{"formula": "triclinic tungsten trioxide", "xc": "r²SCAN", "elongation of the equilibrium morphology": 1.33, "flatness of the minimum-surface-energy crystal shape": 1.39, "percentage area of the main crystallographic form in the equilibrium habit [%]": 42, "Wulff-averaged surface energy [J/m2]": 0.634, "energy of formation of a 5 nm nanocrystal [eV per atom]": -2.236, "ECS sphericity": 0.83}
{"formula": "Bi3In5O12", "sg": "Ia-3d", "xc": "HSE", "ΔE_f [eV per atom]": -1.3}
{"formula": "K3MnV2O8", "sg": "C2/m", "xc": "r²SCAN+U", "volume [A^3/atom]": 15}
{"formula": "BiInSe3", "sg": "R3m", "xc": "HSE06+D3", "computed VBM–CBM gap [eV]": 1.1, "experiment": "BiInSe3 (alloy, R-3m): band gap = 0.85 eV (film, optical)"}
{"formula": "Ti2Sn(11-20)", "sg": "P63/mmc", "xc": "r²SCAN", "vacuum work function [eV]": 4.3}
{"formula": "Nb2CS MAX phase", "sg": "P63/mmc", "case": "(0001) surface", "xc": "r²SCAN", "vacuum work function [eV]": 5.2}
{"formula": "YPtSi", "sg": "Pnma", "case": "(101) surface", "xc": "r²SCAN", "surface formation energy [J/m2]": 1.2}
{"formula": "D022-TiGa3", "sg": "I4/mmm", "case": "(112) surface", "xc": "r²SCAN", "surface formation energy [J/m2]": 1.3}